First-principles data

Q: What does PET-OMAD-S+D3(BJ) (machine-learned potential) give for BaMg₂Sb₂ (P-3m1) (ε_biax = +1.6% in the (0001) plane)?
A: The mean lattice thermal conductivity at 300 K is 6.193 W/(m K), the lattice thermal conductivity across the c axis at 300 K is 6.278 W/(m K), the lattice thermal conductivity along the c axis at 300 K is 6.023 W/(m K) and the mean lattice thermal conductivity at 300 K with a single isotope of each element is 6.293 W/(m K).

Q: What does PET-OMat-S+D3(BJ) (machine-learned potential) give for antifluorite Li2Se (Fm-3m) (at 4 GPa)?
A: The mean lattice thermal conductivity at 300 K is 25.59 W/(m K) and the mean lattice thermal conductivity at 300 K with a single isotope of each element is 30.92 W/(m K).

Q: What does PET-OMat-S (machine-learned potential) give for defect chalcopyrite CdIn2Se4 (I-4)?
A: The mean lattice thermal conductivity at 300 K is 3.797 W/(m K), the lattice thermal conductivity across the c axis at 300 K is 3.476 W/(m K), the lattice thermal conductivity along the c axis at 300 K is 4.438 W/(m K) and the mean lattice thermal conductivity at 300 K with a single isotope of each element is 3.850 W/(m K).

Q: What does PET-OMAD-S (machine-learned potential) give for Ti₂Pt₂GeSi (P-4m2) (shear strain of +4.5% between the [001] and [110] directions)?
A: The mean lattice thermal conductivity at 300 K is 21.53 W/(m K), the lattice thermal conductivity across the c axis at 300 K is 21.81 W/(m K), the lattice thermal conductivity along the c axis at 300 K is 20.98 W/(m K) and the mean lattice thermal conductivity at 300 K with a single isotope of each element is 22.07 W/(m K).

Experimentally, ZnSe (F-43m) has a thermal conductivity of 19 W/(m K) (300 K).
Q: What does PET-OMAD-S (machine-learned potential) give for cubic zinc monoselenide?
A: The mean lattice thermal conductivity at 300 K is 18.15 W/(m K) and the mean lattice thermal conductivity at 300 K with a single isotope of each element is 19.05 W/(m K).

Q: What does PBEsol give for Be2TeS (P-4m2)?
A: The mean lattice thermal conductivity at 300 K is 50.52 W/(m K), the lattice thermal conductivity across the c axis at 300 K is 57.40 W/(m K), the lattice thermal conductivity along the c axis at 300 K is 36.75 W/(m K) and the mean lattice thermal conductivity at 300 K with a single isotope of each element is 61.87 W/(m K).

Experimentally, unstrained BP (F-43m) has a thermal conductivity of 490 W/(m K), a thermal conductivity of 490 W/(m K) (295 K, time-domain thermoreflectance) and a thermal conductivity of 350 W/(m K) (300 K).
Task: estimate the PBEsol result for cubic boron monophosphide (ε_biax = -1.2% in the (001) plane).
Answer: mean lattice thermal conductivity at 300 K 570.7 W/(m K), lattice thermal conductivity across the c axis at 300 K 570.4 W/(m K), lattice thermal conductivity along the c axis at 300 K 571.5 W/(m K) and mean lattice thermal conductivity at 300 K with a single isotope of each element 645.1 W/(m K)

When CdTe (F-43m) at ambient pressure is measured, the thermal conductivity is 6.2 W/(m K).
Task: estimate the PBEsol result for sphalerite-type cadmium(II) telluride (at p = 4 GPa) (remark: doubtful).
Answer: mean lattice thermal conductivity at 300 K 2.597 W/(m K) and mean lattice thermal conductivity at 300 K with a single isotope of each element 2.626 W/(m K)

Task: estimate the PET-MAD-S 1.6 (machine-learned potential) result for antifluorite dilithium telluride.
Answer: mean lattice thermal conductivity at 300 K 8.734 W/(m K) and mean lattice thermal conductivity at 300 K with a single isotope of each element 9.516 W/(m K)

Task: estimate the PET-OMat-S (machine-learned potential) result for KLiTe (P4/nmm) (at p = 2 GPa).
Answer: mean lattice thermal conductivity at 300 K 3.479 W/(m K), lattice thermal conductivity across the c axis at 300 K 4.204 W/(m K), lattice thermal conductivity along the c axis at 300 K 2.027 W/(m K) and mean lattice thermal conductivity at 300 K with a single isotope of each element 3.656 W/(m K)

Task: estimate the PET-OMat-S (machine-learned potential) result for AlB₂N₃ (I-4m2) (ε_biax = -0.5% in the (100) plane).
Answer: mean lattice thermal conductivity at 300 K 172.0 W/(m K), lattice thermal conductivity across the c axis at 300 K 199.4 W/(m K) and mean lattice thermal conductivity at 300 K with a single isotope of each element 184.2 W/(m K)

In experiments on Mg3Sb2 (P-3m1), the thermal conductivity is 1.4 W/(m K) (300 K, lattice part, p-type, approximate) and the thermal conductivity is 1.55 W/(m K) (single crystal, in the basal plane, steady state below 300 K).
Q: What does PET-MAD-S 1.6 (machine-learned potential) give for alpha-trimagnesium diantimonide?
A: The mean lattice thermal conductivity at 300 K is 1.341 W/(m K), the lattice thermal conductivity across the c axis at 300 K is 1.297 W/(m K), the lattice thermal conductivity along the c axis at 300 K is 1.428 W/(m K) and the mean lattice thermal conductivity at 300 K with a single isotope of each element is 1.353 W/(m K).